DFT results

1. pyrite-type CdSe2 [Pa-3]: rSCAN formation energy -0.45 eV/atom
2. MgS [P63mc]: GGA-PBE formation energy -1.44 eV/atom [observed: MgS (Fm-3m): formation enthalpy -82.2 kcal/mol, or -1.78 eV/atom (marked doubtful in source)]
3. Mg4As2Se [P4/mmm]: PET-OMat-S (machine-learned potential) formation energy -0.50 eV/atom
4. FePtPd [Imm2]: PBE+rVV10L (remark: doubtful: it includes the strain energy of another functional's geometry) formation energy -0.15 eV/atom
5. triiron silicide [Pm-3m]: PET-OMat-S (machine-learned potential) formation energy -0.26 eV/atom [observed: Fe3Si (Fm-3m): formation enthalpy -94.1 kJ/mol (298 K)]
6. MoNiSi [F-43m]: GGA-PBEsol formation energy -0.01 eV/atom
7. Ge7C [P-43m]: GGA-PBE (remark: doubtful: it includes the strain energy of another functional's geometry) formation energy 0.32 eV/atom
8. Co3NiSn4 [R3]: PET-OMat-S (machine-learned potential) formation energy 0.03 eV/atom
9. YGaAlN3 [P1]: GGA-PBE (remark: doubtful: it includes the strain energy of another functional's geometry) formation energy -1.10 eV/atom
10. Co3GeSi2 [Cmmm]: vdW-DF (remark: doubtful: it includes the strain energy of another functional's geometry) formation energy 0.02 eV/atom
11. SnGeTiSiO8 [Imm2]: GGA-PBEsol formation energy -2.27 eV/atom
12. tungsten diboride [R-3m]: DFT-LDA (remark: doubtful: it includes the strain energy of another functional's geometry) formation energy -0.43 eV/atom
13. Ba4PbHf5O15 [P4/mmm]: MACE-MPA-0 (machine-learned potential) formation energy -3.36 eV/atom
14. alpha-beryllium chloride: r2SCAN+D3(BJ) formation energy -1.65 eV/atom [observed: formation enthalpy -494 kJ/mol (SiS2 type)]
15. InGa3Te4 [P3m1]: r2SCAN+D3(BJ) formation energy -0.41 eV/atom
16. magnesium dititanate [Pmmn]: AM05 formation energy -3.02 eV/atom [observed: MgTi2O5 (Cmcm): formation enthalpy -2509 kJ/mol, or -3.251 eV/atom (298 K, NIST-JANAF thermochemical tables)]
17. RhCu [Cm]: PET-OMat-S (machine-learned potential) formation energy 0.08 eV/atom
18. AuLiI2 [R3m]: GGA-PBEsol formation energy -0.70 eV/atom
19. YHg [Pm-3m]: MACE-MPA-0 (machine-learned potential) formation energy -0.51 eV/atom
20. ZrSiC2 [P3m1]: GGA-PBEsol formation energy -0.04 eV/atom
21. BiNbSe4 [P-6m2]: PET-MAD-S 1.6 (machine-learned potential) (remark: doubtful: it includes the strain energy of another functional's geometry) formation energy -0.40 eV/atom
22. Hf4SSe6Te [Pm]: GGA-PBE (remark: doubtful: it includes the strain energy of another functional's geometry) formation energy -1.28 eV/atom
23. Ge2MnTe4, sheet: DFT-LDA formation energy -0.03 eV/atom
24. Al4P3 [R-3m]: DFT-LDA formation energy -0.32 eV/atom
25. Cu3Cr2MnO6 [C2/m]: PBE+U formation energy -1.68 eV/atom
26. scandium niobate [P-4m2]: GGA-PBE formation energy -2.99 eV/atom
27. MgZn3SSe2Te [Pm]: rSCAN (remark: doubtful: it includes the strain energy of another functional's geometry) formation energy -0.88 eV/atom
28. CdZnGeO4 [Imma]: GGA-PBE (remark: doubtful: it includes the strain energy of another functional's geometry) formation energy -1.39 eV/atom
29. TaC [P3m1]: PET-OMAD-S (machine-learned potential) formation energy -0.06 eV/atom [observed: TaC (Fm-3m): formation enthalpy -35 kcal/mol (298 K)]
30. monoclinic lanthanum tantalate: AM05 (remark: doubtful: it includes the strain energy of another functional's geometry) formation energy -3.19 eV/atom
31. spinel CdAl2O4 [Fd-3m]: r²SCAN formation energy -2.74 eV/atom [observed: formation enthalpy -1917 kJ/mol, or -2.838 eV/atom (298 K, Kubaschewski's thermochemical tables)]
32. HfZrS2Se2 [C2], C2 order with 50% unlike pairs: GGA-PBE (remark: doubtful: it includes the strain energy of another functional's geometry) formation energy -1.14 eV/atom